{"formula": "ZrTe2", "sg": "P-3m1, trigonal", "xc": "PBE+D3(BJ)", "remark": "doubtful", "atomic volume [Å^3/atom]": 28.4}
{"formula": "SnSrTa2O6", "sg": "P4/mmm, tetragonal", "xc": "MACE-MPA-0 (machine-learned potential)", "atomic volume [Å^3/atom]": 13.4}
{"formula": "rutile WO2", "xc": "PBE", "atomic volume [Å^3/atom]": 11.3, "experiment": "WO2 (P21/c): volume = 11.09 Å³/atom (diffraction)"}
{"formula": "CdSnHg2Se4", "sg": "Pmmm, orthorhombic", "case": "-1.5% equibiaxial strain in (001)", "xc": "MACE-MPA-0 (machine-learned potential)", "atomic volume [Å^3/atom]": 24.7}
{"formula": "Pb3HfZrTiO9", "sg": "P3m1, trigonal", "case": "+2% equibiaxial strain in (0001)", "xc": "PBEsol", "atomic volume [Å^3/atom]": 13.9}
{"formula": "HfZrO4", "sg": "P2_1, monoclinic", "case": "+3.6% equibiaxial strain in (010)", "xc": "PBEsol", "atomic volume [Å^3/atom]": 11.9}
{"formula": "ZnMn2O4", "sg": "Imma, orthorhombic", "case": "+0.5% equibiaxial strain in (001)", "xc": "PET-OMat-S (machine-learned potential)", "atomic volume [Å^3/atom]": 11.4, "experiment": "unstrained ZnMn2O4 (I41/amd): volume = 10.80 Å³/atom (diffraction)"}
{"formula": "wurtzite InAs", "xc": "GFN1-xTB (tight binding)", "atomic volume [Å^3/atom]": 28.1, "experiment": "InAs (F-43m): volume = 27.79 Å³/atom (diffraction)"}
{"formula": "InGaSb2", "sg": "P3m1, trigonal", "case": "-1.2% equibiaxial strain in (10-10)", "xc": "PBEsol", "atomic volume [Å^3/atom]": 31.1}
{"formula": "WCo2Al", "sg": "Fm-3m, cubic", "case": "spin-polarized, FM", "xc": "PBEsol", "atomic volume [Å^3/atom]": 12.4}
{"formula": "KMgF3 fluoroperovskite", "xc": "r2SCAN+D4", "atomic volume [Å^3/atom]": 12.5, "experiment": "volume = 12.70 Å³/atom (diffraction)"}
{"formula": "Re2WTiTe8", "sg": "Pm", "case": "at 1.5 GPa", "xc": "PBE+D3(BJ)", "atomic volume [Å^3/atom]": 23.5}
{"formula": "ZrTiS4", "sg": "Pmmn", "xc": "MACE-MPA-0 (machine-learned potential)", "atomic volume [Å^3/atom]": 24.4}
{"formula": "wurtzite InP", "sg": "P6_3mc, hexagonal", "xc": "PBEsol", "atomic volume [Å^3/atom]": 25.4, "experiment": "InP (F-43m): volume = 25.41 Å³/atom (diffraction)"}
{"formula": "wurtzite-stannite Ag2ZnSnS4", "xc": "LDA", "atomic volume [Å^3/atom]": 21.6}
{"formula": "SrCaO2", "sg": "P4/mmm, tetragonal", "xc": "MACE-MPA-0 (machine-learned potential)", "atomic volume [Å^3/atom]": 15.9}
{"formula": "InGaSe2", "sg": "R3m, rhombohedral", "xc": "PET-OMAD-S+D3(BJ) (machine-learned potential)", "atomic volume [Å^3/atom]": 25.0}
{"formula": "SnReSe2Te2", "sg": "Pm", "xc": "r2SCAN+rVV10", "atomic volume [Å^3/atom]": 25.8}
{"formula": "Zr2TiVSi4", "sg": "Pmmm, orthorhombic", "case": "pressure: 2.5 GPa", "xc": "PBE", "atomic volume [Å^3/atom]": 15.6}
{"formula": "Sr2NbTiO6", "sg": "P4/mmm, tetragonal", "case": "+0.8% axial strain in the [001] direction", "xc": "PET-MAD-S 1.6 (machine-learned potential)", "atomic volume [Å^3/atom]": 12.6}
{"formula": "CaRuO3", "sg": "I4/mcm, tetragonal", "xc": "PBEsol", "remark": "doubtful", "atomic volume [Å^3/atom]": 11.3, "experiment": "CaRuO3 (Pnma): volume = 11.29 Å³/atom (diffraction)"}
{"formula": "Si2CGe", "sg": "Cm", "case": "+1% biaxial strain in the (010) plane", "xc": "CHGNet 0.3.0 (machine-learned potential)", "remark": "doubtful: it relaxed to a cell whose proportions differ from the given one's by over 8%", "atomic volume [Å^3/atom]": 14.9}
{"formula": "La3Ni2B2N3", "sg": "I4/mmm, tetragonal", "case": "+2.4% equibiaxial strain in (001)", "xc": "MACE-MPA-0 (machine-learned potential)", "atomic volume [Å^3/atom]": 14.7, "experiment": "unstrained La3Ni2B2N3 (I4/mmm): volume = 14.30 Å³/atom (diffraction)"}
{"formula": "PbS", "sg": "Cmcm, orthorhombic", "xc": "vdW-DF2", "atomic volume [Å^3/atom]": 30.2, "experiment": "PbS (Fm-3m): volume = 26.06 Å³/atom (250 K, diffraction)"}